[DFT-LDA] Pd3Li in Pm-3m, (111) surface, 6.7 Å film: calculated band gap = 0.00 eV
[PW91] Ba₃SrH₆N₂Se₁₂ in P-6, No. 174 (remark: doubtful: it includes the strain energy of another functional's geometry): formation energy per atom = -0.49 eV atom⁻¹
[DFT-LDA] LiGaCl4 in C2/m, sheet, 1 layer: calculated band gap = 3.10 eV
[r2SCAN meta-GGA] HfTiC₂ in R-3m, No. 166: electronic DOS in a window of about ±0.2 eV centered on the Fermi energy = 0.128 states/eV per atom
[DFT-LDA] SnSb2Te4 in R-3m, sheet, 1 layer: valence band maximum below the vacuum level = 5.12 eV
[GGA-PBE] dhcp aluminum(10-10), 9.9 Å film: electronic DOS in a window of about ±0.2 eV centered on the Fermi energy = 0.437 states/eV per atom
[GGA-PBE] spinel cadmium aluminate: formation energy per atom = -2.44 eV atom⁻¹ [experiment: formation enthalpy -1917 kJ/mol (298 K, Kubaschewski's thermochemical tables)]
[GGA-PBEsol] lithium zinc thiophosphate in I-4, No. 82, substitutional Si impurity at the P site (SiP), 1 in 5 (remark: doubtful): total spin magnetic moment of the cell = 0.163 Bohr magnetons, highest spin moment of any atom = 0.014 Bohr magnetons
[r2SCAN meta-GGA] hexagonal-diamond Ge in P63/mmc, (11-20) surface, 4.0 Å film, hydrogen-capped: valence band maximum below the vacuum level = 5.55 eV
[DFT-LDA] Sn4S5Se3 in Cm, neutral S vacancy (site 2 of 3), 24-atom cell, from the pure elements (remark: doubtful: it includes the strain energy of another functional's geometry): formation energy = 1.83 eV
[PW91] Bi2Ti4O11 in C2/m, P substituting for O (site 2 of 6), 9.09% P (remark: doubtful): calculated largest energy gap near the Fermi level = 0.648 eV [experiment: undoped Bi2Ti4O11 (monoclinic, C2/c): optical gap 3.24 eV (powder, UV-Vis diffuse reflectance)]
[r2SCAN meta-GGA] Cs₂PtC₂ in P-3m1, No. 164, substitutional Ir impurity at the Pt site (IrPt), 1 in 6 (remark: doubtful): energy of substitution = 1.75 eV
[GGA-PBE] zincblende tin carbide(1 1 0) in F-43m, No. 216, 3.6 Å film, hydrogen-capped: E_vac − E_CBM = 1.69 eV
[RPBE+D3] SnSSe in P3m1, No. 156, sheet, 1 layer (remark: doubtful): valence band maximum below the vacuum level = 5.75 eV
[SevenNet-0 (machine-learned potential)] PdNiAgIn₂(11-20) in P3m1, No. 156, 8.7 Å film: surface energy γ = 0.76 J m⁻²
[GGA-PBEsol] Ge₃Si₃N₈ in P-6, No. 174, substitutional Sb impurity at the Si site (SbSi), 1 in 6: energy of substitution = 6.34 eV